With PBEsol+U, we obtain for delafossite copper indium oxide (R-3m, #166) (remark: doubtful) a hole mass (harmonic mean over directions) of 1.984 m_e. With PET-MAD-S 1.6 (machine-learned potential), we obtain for LaCuInGa$_{2}$ (Imm2, #44) a shear modulus (Hill average) of 36.33 GPa, a Young's modulus (Hill average) of 92.56 GPa, a Poisson's ratio (Hill average) of 0.274, a longitudinal speed of sound in a polycrystal of 3.977 km/s, a transverse speed of sound in a polycrystal of 2.219 km/s and an elastic Debye temperature of 268.5 K. Calculations on La$_{2}$PdPtGe$_{4}$ (Amm2, #38) (superlattice with a 1 + 1 repeat) with r2SCAN yield a mean distance from Pd to its 5 nearest neighbours of 2.519 Å. With HSE06, we obtain for Sr2CuO3 (Immm) an energy of formation of -2.06 eV per atom. With PET-MAD-S 1.6 (machine-learned potential), we obtain for YZn$_{2}$Ga$_{2}$ (P4/nmm, #129) an energy of formation of -0.51 eV per atom. With PBEsol, we obtain for IrSn$_{2}$ (Fm-3m, #225) a volume of 21.3 Å³ per atom. In the lab, IrSn2 (Fm-3m) shows a volume of 21.22 Å³/atom (diffraction). Calculations on LiCa$_{2}$CuO$_{4}$ (P4/mmm, #123) with PBEsol yield an energy of formation of -2.11 eV per atom. With SCAN+rVV10, we obtain for wolframite-type manganese(II) molybdate (remark: not the ground state) a largest spin moment on one atom of 4.384 μB. With BEEF-vdW, we obtain for LaAgCdP2 (P3m1) an energy of formation of -0.70 eV per atom. With LDA, we obtain for MoPtSi (Pnma, #62) a density of states within about 0.4 eV of the Fermi level of 0.658 states/eV per atom. Calculations on YNi (P6$_{3}$/mmc, #194) with vdW-DF3-opt2 yield a density of states within about 0.4 eV of the Fermi level of 0.674 states/eV per atom. Calculations on Ba$_{2}$SrMgSe$_{4}$ (P2/m, #10) with HSE06 yield a volume of 30.8 Å³ per atom.